Computed values

formula & symmetry & case & theory & remark & result & observed \\
\hline
Au1 Pt1 Zn1 & I4mm & - & SCAN & - & volume per atom 15 Å3/atom & - \\
Ge4 Mo1 Nb1 & C2/m & - & r2SCAN & - & volume per atom 16 Å3/atom & - \\
In1 Sb1 Sn1 & F$\bar{4}$3m & - & r2SCAN & - & a 7.289 Å; D$_{calc}$ 6.093 g/cm³; mean nearest-neighbour (NN) spacing 3.156 Å; mean bond length at the Sb site for 4-fold coordination 3.156 Å & - \\
As4 Ga1 Sb3 & P$\bar{3}$m1 & on the lattice of GaAl3As4 & PBEsol & - & wavenumber of the lowest-lying optical phonon at the Brillouin zone centre (negative if imaginary) 69.29 1/cm & - \\
Ga2 Mg1 Sc1 & P4/mmm & - & HISS & - & calculated energy band gap 0.0 eV & - \\
MgPd5 & Cmmm & - & PBEsol & - & D(E) averaged from about 0.2 eV below to about 0.2 eV above E$_{F}$ 1.037 states/eV per atom; G$_{Hill}$ 59.70 GPa; VRH-averaged elastic modulus E 160.2 GPa; Poisson's ratio (Voigt–Reuss–Hill average) 0.341; longitudinal sound velocity v$_{l}$ (polycrystalline) 4.871 km s⁻¹; transverse sound velocity v$_{t}$ of the polycrystalline aggregate 2.390 km s⁻¹ & - \\
Au2 V1 & Cmcm & - & HSEsol & - & D(E) averaged from about 0.4 eV below to about 0.4 eV above E$_{F}$ 0.312 states/eV per atom; maximum site-projected spin moment 2.425 Bohr magnetons & - \\
Ga1 P1 Pt2 Zr2 & I$\bar{4}$2d & - & PBEsol & - & formation enthalpy -1.0 eV per atom & - \\
Ni3 Y2 Zn1 & R$\bar{3}$m & - & HISS & - & wavenumber of the lowest-lying optical phonon at the Brillouin zone centre (negative if imaginary) 38.72 1/cm & - \\
In4Ga3Sb3As4 & R3m & - & r2SCAN & - & formation enthalpy -0.3 eV per atom & - \\
Ag1 Sb1 Sn1 & F$\bar{4}$3m & +1.5% uniaxial strain along [001] & r2SCAN & - & D$_{calc}$ 7.297 g/cm³; mean nearest-neighbour (NN) spacing 2.953 Å; shortest Sb nearest-neighbour distance 2.953 Å; distance from antimony to the furthest atom in its first coordination sphere 2.953 Å; average Poisson strain -0.519 % & - \\
Ag2 Cu3 Pt1 & P$\bar{3}$m1 & - & MACE-MPA-0 (machine-learned potential) & - & elastic tensor component C$_{44}$ 37.71 GPa; Poisson's ratio (Voigt–Reuss–Hill average) 0.344; longitudinal sound velocity v$_{l}$ (polycrystalline) 4.060 km s⁻¹; transverse sound velocity v$_{t}$ of the polycrystalline aggregate 1.981 km s⁻¹; Debye temperature from elastic constants 270.1 K & - \\
F6 La1 Sc1 & Fm$\bar{3}$m & - & HSE06 & - & D$_{calc}$ 2.992 g/cm³; mean nearest-neighbour (NN) spacing 2.064 Å; a 8.712 Å; mean distance d$_{avg}$ of the 6 nearest atoms from the Sc site 2.026 Å & - \\
Pb3 S4 Sn1 & C2/m & -0.75% biaxial strain in the (001) plane & r2SCAN & without LO-TO splitting & highest Γ-point phonon frequency 236 1/cm & - \\
CaAlSnGe2 & Cm & - & r2SCAN & doubtful: the cell and its end members may not have kept one structure & excess enthalpy over a mechanical mixture of P$\bar{3}$m1 CaAl$_{2}$Ge$_{2}$ and P$\bar{3}$m1 CaSn$_{2}$Ge$_{2}$ 77.11 meV atom⁻¹ & - \\
Al1 Ni2 W1 & P6$_{3}$/mmc & - & SevenNet-0 (machine-learned potential) & - & elastic tensor component C$_{44}$ 45.52 GPa; Poisson's ratio (Voigt–Reuss–Hill average) 0.396; longitudinal sound velocity v$_{l}$ (polycrystalline) 4.928 km s⁻¹; transverse sound velocity v$_{t}$ of the polycrystalline aggregate 2.045 km s⁻¹; Debye temperature from elastic constants 291.5 K & - \\
Ag1 Ca2 In1 & P4/mmm & - & MS0 & doubtful & mean carrier speed at the Fermi energy 6.065 10⁵ m/s & - \\
Br4 Li1 Na1 Sr1 & Cm & - & HSE06 & - & calculated direct gap E$_{g}$,dir 5.430 eV & - \\
Cl4 Cr1 F2 W1 & P$\bar{1}$ & - & HSE06 & doubtful: it includes the strain energy of another functional's geometry & excess enthalpy over a mechanical mixture of R$\bar{3}$ CrWF$_{6}$ and R$\bar{3}$ CrWCl$_{6}$ 1.634 meV atom⁻¹ & - \\
Al2 Ba1 Pt2 & I4/mmm & - & HSE12 & - & volume per atom 22 Å3/atom & - \\
ordered Na$_{0.5}$Li$_{0.5}$SnI$_{3}$ & R3 & - & PBEsol & without LO-TO splitting & highest Γ-point phonon frequency 195 1/cm & - \\
Au1 Pt1 Zn2 & P4/mmm & - & optB86b-vdW & doubtful: it includes the strain energy of another functional's geometry & excess enthalpy over a mechanical mixture of P4/mmm PtAu$_{3}$ and P4/mmm PtZn$_{3}$ -218.9 meV atom⁻¹ & - \\
I7 Pb1 Sn1 Y1 & Cm & - & HSEsol & - & calculated energy band gap 2.6 eV & - \\
Cr1 Li1 Se2 & R3m & - & PBEsol & - & formation enthalpy -0.8 eV per atom & - \\
ordered LaInSe$_{2.5}$S$_{0.5}$ & Cm & - & HSE06+D3(BJ) & - & calculated direct gap E$_{g}$,dir 1.163 eV; harmonic average of the effective mass of holes over crystal directions 0.590 m_0 & - \\
ordered ThSi$_{0.5}$Ge$_{0.5}$Se & Immm & - & HISS & - & volume per atom 24 Å3/atom & - \\
Rb2SeCl4IBr & I4mm & - & PET-MAD-S 1.6 (machine-learned potential) & - & Debye temperature from elastic constants 147.2 K & - \\
tungsten digermanide & P6$_{2}$22 & on the lattice of CrGe2 & HSE06 & doubtful: the gap is so narrow that the bands may be crossed or inverted & calculated energy band gap 0.1 eV & - \\
Ag1 Al1 Cu1 Ga1 O4 & I$\bar{4}$ & - & HSE12 & doubtful & calculated energy band gap 1.8 eV & - \\
NO2 & Im-3 & at 2 GPa & rVV10 & without LO-TO splitting & highest Γ-point phonon frequency 1696 1/cm & NO2 (Im-3) at ambient pressure: highest zone-centre phonon = 1724 cm⁻¹ (Raman) \\
Al1 Ga2 N3 & P3m1 & +1% uniaxial strain along [0001] & r2SCAN & - & volume per atom 11 Å3/atom & - \\
β-plumbic oxide & - & +1% biaxial strain in the (110) plane & PBEsol & - & wavenumber of the lowest-lying optical phonon at the Brillouin zone centre (negative if imaginary) 32.07 1/cm & - \\